ordered Mg₀.₇₅Zn₀.₂₅O in I4/mmm; DFT (PBE); volume 9.7 Å³ per atom
La2YLuO6 in Cm, (010) surface, 3.8 Å film; DFT (PBE); mean distance to the nearest neighbour 2.174 Å; distance between the film's outermost nuclei 3.175 Å; shortest distance between two atoms 2.078 Å
ZrCs₂F₆ in P3̄m1; HSE06@PBE; calculated band gap 9.77 eV
HfTa2C3 in C2/m, N substituting for C (site 1 of 2), 1 in 15; r2SCAN meta-GGA; density of states within about 0.4 eV of the Fermi level 0.262 states/eV per atom
Zr2VC3 in Immm; PET-OMat-S (machine-learned potential); volume 11.7 Å³ per atom
Sc2AlN3 in C2/m; DFT-LDA (remark: doubtful: the gap is so narrow that the bands may be inverted); hole mass (harmonic mean over directions) 0.424 m_e
Ga₆TeSe₃S₂ in Cm, 2D slab, thickness 1 layer; DFT-LDA; calculated band gap 1.96 eV
corundum-type In2O3 in R-3c, (0001) surface, 19.3 Å film; DFT (PBEsol); ionization potential 6.40 eV [experiment: In2O3 (Ia-3): ionisation energy = 8.15 eV]
Fe₆CoPt in R3̄m, neutral vacancy on the Fe sublattice (next to 3 Co, 10 Fe and 1 Pt), 32-atom supercell; DFT (PBEsol); mean outward shift of the defect site's first shell of neighbours -0.021 Å; largest shift of a host atom 0.113 Å
CdPbSeTe in R3m, (112̄0) slab, 8.5 Å thick layer; PET-OMAD-S (machine-learned potential); surface energy 0.29 J/m²
SnGeBi4Te8 in C2/m, sheet, 1 layer; DFT-LDA; ionization potential 5.19 eV
MgCaSr₂C₄O₁₂ in Pm; SevenNet-l3i5 (machine-learned potential); energy of formation -2.20 eV per atom
MoW₂Ta₂ in Fmm2, (010) slab, 9.1 Å thick layer; DFT (PBEsol); work function 4.83 eV
Zr₂As₃PS₁₂ in Pm; DFT (PBE); longitudinal speed of sound in a polycrystal 3.084 km/s; transverse speed of sound in a polycrystal 1.712 km/s; elastic Debye temperature 186.6 K
ordered Al₀.₅Ga₀.₅Te₀.₅Se₀.₂₅S₀.₂₅, 2D slab; HSE06 hybrid DFT (remark: doubtful); ionization potential 5.39 eV
In₃PAsSb, (100) slab, ~9 Å thick ({100} of the parent tetragonal lattice); DFT (PBEsol); calculated smallest direct gap 0.524 eV
PtS₂, neutral vacancy on the Pt sublattice in a sheet, biaxially strained in plane by +2%, supercell of 36 atoms, sulfur-rich; DFT (PBEsol); defect formation energy 2.91 eV
Fe3CoPdNi in Amm2, (010) surface, 7.3 Å film; DFT (PBEsol); density of states within about 0.2 eV of the Fermi level 1.035 states/eV per atom; spin polarisation near the Fermi level -69.72 %; largest spin moment on one atom 2.936 μB
Ni2Cu3 in C2/m, (100) surface, 3.6 Å film; DFT (PBEsol); surface energy 2.20 J/m²
L21 SnCo₂Ti; r2SCAN meta-GGA; density of states within about 0.2 eV of the Fermi level 0.215 states/eV per atom; mean Fermi velocity 4.436 10⁵ m/s; spin polarisation near the Fermi level 99.40 %; largest spin moment on one atom 1.208 μB [experiment: ordered moment = 1.03 μB (for Co, Moment per Co)]
CsCl-type CsI in Pm3̄m, (110) slab, 6.4 Å thick layer; DFT-LDA; electron affinity 1.79 eV [experiment: CsI (Pm-3m): electron affinity = 0.1 eV]
NiAs-type CrTe in P6₃/mmc; DFT (PBE); lattice constant a 4.128 Å; lattice constant c 6.293 Å; density 6.422 g/cm³; mean distance to the nearest neighbour 2.856 Å; shortest distance between two atoms 2.856 Å [experiment: a = 3.981, c = 6.211 Å (NiAs type)]
WNbS₄ in P6̄m2, neutral W-on-Nb antisite, 24-site supercell, all Δμ = 0 relative to the elemental phases; r2SCAN meta-GGA (remark: doubtful: it includes the strain energy of another functional's geometry); defect formation energy 0.52 eV
ordered MgSn₀.₅Si₀.₅N₂ in I4̄, Mg-site Ag (site 1 of 2), on 1 of 8 sublattice sites; AM05 (remark: doubtful); net spin moment of the cell 0.109 μB; largest spin moment on one atom 0.028 μB
ordered Hf₀.₈Zr₀.₂Se₂ in C2/m; PBE+D3(BJ); calculated smallest direct gap 0.677 eV
MoPt2-type VPt2 in Immm, (001) surface, 4.2 Å film; r2SCAN+rVV10; work function 5.59 eV
FeB-type LaSi; PBE+D4; calculated band gap 0.00 eV [experiment: band gap = 0 eV (metallic, no gap)]
Sn3S2Se4 in Cm, sheet, 2 layers; HSE06@PBE (remark: doubtful); ionization potential 6.31 eV
ordered In₀.₅Ga₀.₅N in Pmn2₁, (100) slab, 8.5 Å thick layer; DFT (PBEsol) (remark: doubtful: it includes the strain energy of another functional's geometry); surface energy 1.50 J/m²
MoRe₃O₁₂ in P4/mmm; DFT (PBE); energy of formation -1.69 eV per atom
Zn₂PBr in P3m1; SevenNet-l3i5+D3(BJ) (machine-learned potential); elastic constant C44 5.34 GPa; Poisson's ratio (Hill average) 0.350
stishovite (SiO₂), (001) slab, 6.7 Å thick layer; DFT (PBEsol); mean distance to the nearest neighbour 1.714 Å; distance between the film's outermost nuclei 5.636 Å; shortest distance between two atoms 1.669 Å